Computed values

PET-MAD-S 1.6+D3(BJ) (machine-learned potential) run on fluorite-type barium dibromide finished: formation energy per atom = -2.77 eV atom⁻¹ [observed: BaBr2 (Pnma): formation enthalpy = -757.2 kJ/mol (quoted from a thermochemical compilation)]
HSE06 hybrid DFT run on triclinic CsYIn2Br3Cl3 [P1] (remark: doubtful) finished: effective mass of electrons = 0.94 m_e
HSE06 hybrid DFT run on PbTa2O6 [P4/mmm] finished: calculated min. direct gap = 3.850 eV
M06 run on monoclinic InGaAl2P2Sb2 [P2], +2.4% equibiaxial strain in (001), other strain components zero finished: calculated min. direct gap = 1.167 eV
optB88-vdW run on orthorhombic Cu2GeSeTe2 [Cmc21] finished: D(E) averaged from about 0.4 eV below to about 0.4 eV above EF = 0.302 states/eV per atom
rMS-RPBEl run on tetragonal Ba2VO4 [I4/mmm] finished: net magnetic moment μ = 0.14 μB per atom
HSE06 hybrid DFT run on Hf3RuN4 [Cmmm] (remark: doubtful: the cell's symmetry or starting geometry may have kept it from a lower structure) finished: D(E) averaged from about 0.2 eV below to about 0.2 eV above EF = 0.316 states/eV per atom
HSE03 run on W2GaSi3 [P4mm] finished: calculated Eg = 0.00 eV
HSE06 hybrid DFT run on cubic Mn3Rh [Pm-3m], +2.25% equibiaxial strain in (001), other strain components zero finished: calculated Eg = 0.00 eV
AM05 run on hcp elemental ruthenium [P63/mmc], [1-100] axis strained uniaxially by +1% finished: D(E) averaged from about 0.2 eV below to about 0.2 eV above EF = 0.771 states/eV per atom, mean Fermi velocity ⟨vF⟩ = 6.696 10⁵ m/s, E_strained − E_unstrained = 2.204 meV per atom, σ_uniaxial (tensile > 0) = 5.418 GPa
MS0 run on rhombohedral KRhF6 [R-3], at 15 GPa finished: net magnetic moment μ = 0.25 μB per atom
PBEsol+U run on tetragonal Ca2TiO4 [I4/mmm] finished: cell volume per atom = 12.4 Å^3/atom
DFT (PBEsol) run on tetragonal MgHgTe2 [P-4m2], under biaxial strain of +1% in the (001) plane finished: cell volume per atom = 34.1 Å^3/atom
DFT (PBEsol) run on tetragonal Rb2Sc2F4BrCl3 [I4mm] finished: static k value = 8.0
SOGGA11-X run on tetragonal CsKH2I4 [I422], using the CsRbH2I4 cell parameters finished: calculated min. direct gap = 5.903 eV
r2SCAN meta-GGA run on γ′-tetranickel nitride, under biaxial strain of -1.6% in the (001) plane finished: D(E) averaged from about 0.2 eV below to about 0.2 eV above EF = 1.357 states/eV per atom, spin polarisation near the Fermi level = -63.57 %, largest local magnetic moment (spin contribution) = 0.778 μB, E_strained − E_unstrained = 7.385 meV per atom, direction-averaged in-plane stress σip (positive for tension) = -7.640 GPa
DFT (PBEsol) run on YBiS3 [P21/m] (remark: doubtful: two programs disagree under PBEsol) finished: hole eff. mass (directional harmonic avg.) = 0.773 m_e
optB88-vdW run on hexagonal Ga2C [P63/mmc] finished: cell volume per atom = 14.5 Å^3/atom
r2SCAN meta-GGA run on GeBiO2I [I4mm] finished: formation energy per atom = -1.08 eV atom⁻¹
WC run on trigonal RbSnInBr6 [P312] finished: formation energy per atom = -1.14 eV atom⁻¹
r2SCAN meta-GGA run on cubic K2ScO6Cl [Fm-3m] (remark: doubtful) finished: hole eff. mass (directional harmonic avg.) = 1.643 m_e
DFT (PBEsol) run on trigonal TaV2SiC4 [P3m1], at 4.5 GPa finished: D(E) averaged from about 0.2 eV below to about 0.2 eV above EF = 0.482 states/eV per atom
rVV10 run on HfSe3 [P21/m], -0.5% biaxial strain in the (001) plane finished: cell volume per atom = 24.3 Å^3/atom
HSE06 hybrid DFT run on tetragonal Pb3Sn2SeTe4 [I4mm] finished: formation energy per atom = -0.40 eV atom⁻¹